First-principles data

ordered BaAl1.5In0.5O4 [P3]
functional: TASK
remark: doubtful
orientationally averaged effective hole mass (harmonic average): 3.095 m0

Y-Pd compound YPd [Cmcm], +1.2% uniaxial strain along [010]
functional: MACE-MPA-0 (machine-learned potential)
E_strained − E_unstrained: 0.729 meV per atom
tension-positive uniaxial stress: 0.848 GPa

Ir-Rh-Zn-Ga compound IrRhZnGa [F-43m], -1.5% biaxial strain in the (110) plane
functional: DFT-PBEsol
mean density of states in a window of roughly ±0.2 eV centred on EF: 0.243 states/eV per atom
average vF: 9.096 10⁵ m/s
E_strained − E_unstrained: 8.010 meV per atom
average in-plane stress (tensile positive): -6.663 GPa

CoGeSTe [Cm]
functional: DFT-PBEsol
mass density: 6.371 g/cm^3
avg. NN distance rNN: 2.354 Å
unit-cell edge length a: 6.427 Å
b-axis lattice constant: 3.681 Å
c: 13.00 Å
angle between the a and c axes of the conventional cell: 99.08 degrees

Fr2HfF6 (francium hafnium fluoride) [P-3m1]
functional: PET-MAD-S 1.6 (machine-learned potential)
G_VRH: 9.24 GPa
Young's modulus (Voigt–Reuss–Hill average): 23.92 GPa
elastic stiffness constant C11: 35.30 GPa
elastic stiffness constant C12: 17.30 GPa
elastic stiffness constant C13: 14.26 GPa
elastic stiffness constant C33: 20.66 GPa

NaAuF2 (sodium gold fluoride) [R-3m]
functional: GW (G0W0 from PBEsol)
calculated electronic band gap: 3.0 eV

WTaSiC3 [P3m1]
functional: DFT-HSE06
bulk modulus: 240 GPa

Mo-Cu-Al compound Mo3Cu2Al [P4/mmm]
functional: DFT-r2SCAN
mean density of states in a window of roughly ±0.2 eV centred on EF: 0.558 states/eV per atom
direction-averaged ωp: 4.947 eV
in-plane Drude plasma frequency: 5.750 eV
intraband plasma frequency ωp (E ∥ c): 2.698 eV
ρ × λ (directional average): 11.16 10⁻¹⁶ Ω m²
basal-plane resistivity scaling figure of merit (ρ0λ): 8.423 10⁻¹⁶ Ω m²

SrPbO2 (strontium lead oxide) [Pmc2_1]
functional: rVV10
ΔEf: -2.1 eV atom⁻¹

zinc indium selenide [P-42m], +2% biaxial strain in the (001) plane
functional: r2SCAN+D4
calculated minimum direct band gap: 1.329 eV
lab value: unstrained ZnIn2Se4 (phase not stated): smallest direct gap 2.0 eV

rocksalt indium arsenide [Fm-3m]
functional: DFT-HSE06
mean density of states in a window of roughly ±0.4 eV centred on EF: 0.463 states/eV per atom

SnNb2O6 [C2/c], -3% biaxial strain in the (001) plane
functional: DFT-PBEsol
calculated minimum direct band gap: 1.668 eV

InAgGeS4 [I-4]
functional: DFT-PBEsol
G_VRH: 14.77 GPa
Young's modulus (Voigt–Reuss–Hill average): 38.59 GPa
elastic stiffness constant C11: 46.62 GPa
elastic stiffness constant C12: 19.42 GPa
elastic stiffness constant C13: 30.62 GPa
elastic stiffness constant C33: 47.62 GPa

Ba-Pt-Zn compound BaPtZn [P6_3/mmc], -1% uniaxial strain along [11-20]
functional: r2SCAN+D3(BJ)
V/N: 25 A^3/atom

ordered Cd0.25Hg0.5Zn0.25Te0.25S0.75 [Amm2]
functional: DFT-PBEsol
V/N: 26 A^3/atom

Ti5S4 (titanium sulfide) [I4/m]
functional: DFT-PBEsol
mean density of states in a window of roughly ±0.4 eV centred on EF: 0.731 states/eV per atom
G_VRH: 55.38 GPa
Young's modulus (Voigt–Reuss–Hill average): 141.3 GPa
elastic stiffness constant C11: 155.9 GPa
elastic stiffness constant C12: 97.47 GPa
elastic stiffness constant C13: 57.93 GPa

Rh6Gd2BC [Fm-3m]
functional: DFT-PBEsol
magnetic moment: 1.4 μB per atom

Al2Ga3BAs6 [P3m1], +1.6% biaxial strain in the (0001) plane
functional: DFT (LDA)
V/N: 21 A^3/atom

Al4AsSb3 [P3m1], +3% uniaxial strain along [0001]
functional: PBE0
calculated electronic band gap: 1.5 eV

ordered TiMoSe2.5Te1.5 [P3m1]
functional: mTASK
remark: doubtful: the gap is so narrow that the bands may be crossed or inverted
calculated minimum direct band gap: 0.684 eV

HfGaZn [Imma]
functional: DFT-PBEsol
mean density of states in a window of roughly ±0.2 eV centred on EF: 0.555 states/eV per atom
G_VRH: 85.03 GPa
Young's modulus (Voigt–Reuss–Hill average): 209.2 GPa
direction-averaged ωp: 3.717 eV
ρ × λ (directional average): 14.67 10⁻¹⁶ Ω m²
isotropic Poisson ratio (VRH): 0.230

AuO2F6 [P-1]
functional: r2SCAN+D3(BJ)
V/N: 13 A^3/atom
lab value: volume 13.06 Å³/atom (diffraction)

Rb3ClBr2 [P-3m1]
functional: DFT-HSE06
mass density: 3.087 g/cm^3
avg. NN distance rNN: 3.418 Å
unit-cell edge length a: 4.855 Å
c: 11.90 Å
average of the 6 shortest interatomic distances from the Rb site: 3.435 Å

magnesium nitride [P6_3/mmc], -2.25% biaxial strain in the (0001) plane, other dimensions held
functional: DFT (LDA)
remark: without LO-TO splitting
highest phonon wavenumber at q = 0 (without LO–TO splitting): 726 1/cm